DFT results

revPBE+D3(BJ) run on Cd3PBi [P3m1], at 2 GPa finished: mean atomic volume = 23.4 Å³/atom
DFT-r2SCAN run on PbSrTi2O6 [Fm-3m], +1% uniaxial strain along [001] finished: mean atomic volume = 12.2 Å³/atom
rev-vdW-DF2 run on ordered WS1.5Se0.5 [P-6m2], P-6m2 order with 20% unlike pairs finished: mean atomic volume = 18.7 Å³/atom
DFT-PBE run on Cr3Mn3Zn2C2 [P-4m2], -0.75% biaxial strain in the (110) plane finished: mean atomic volume = 11.5 Å³/atom
PET-OMat-S (machine-learned potential) run on ordered ZnSe0.5S0.5 [P3m1], -2% uniaxial strain along [11-20] finished: mean atomic volume = 21.7 Å³/atom
DFT-PBE run on Mg2Cu3Au [R-3m] finished: mean atomic volume = 15.9 Å³/atom
DFT-PBE run on LaCo2Ga [Pnma] finished: mean atomic volume = 17.8 Å³/atom
RPBE run on Zn2TeSe [P-4m2] finished: mean atomic volume = 28.5 Å³/atom
SevenNet-0+D3(BJ) (machine-learned potential) run on CuAu-ordered GaAlN2 [P-4m2] finished: mean atomic volume = 10.9 Å³/atom
DFT-PBEsol run on InAlO3 [R32], +1.5% uniaxial strain along [0001] finished: mean atomic volume = 10.7 Å³/atom
DFT-PBE run on Mn3Co3Pt2 [P4mm], -1% biaxial strain in the (001) plane (remark: not the ground state) finished: mean atomic volume = 13.2 Å³/atom
PET-MAD-S 1.6 (machine-learned potential) run on Bi2O3 [Fdd2], +1% biaxial strain in the (010) plane finished: mean atomic volume = 17.6 Å³/atom [lab value: unstrained Bi2O3 (P-421c): volume = 16.91 Å³/atom (diffraction)]
PBE+D3(BJ) run on AuYH4 [Cmmm], at 4.5 GPa finished: mean atomic volume = 9.9 Å³/atom
DFT-r2SCAN run on InW3 [Fm-3m] finished: mean atomic volume = 16.7 Å³/atom
DFT-PBEsol run on ZrTi2N3 [Immm], -0.5% biaxial strain in the (001) plane finished: mean atomic volume = 10.1 Å³/atom
DFT-PBE run on tetragonal CsPbI3 finished: mean atomic volume = 50.8 Å³/atom [lab value: CsPbI3 (Pnma): volume = 44.39 Å³/atom (293 K, diffraction)]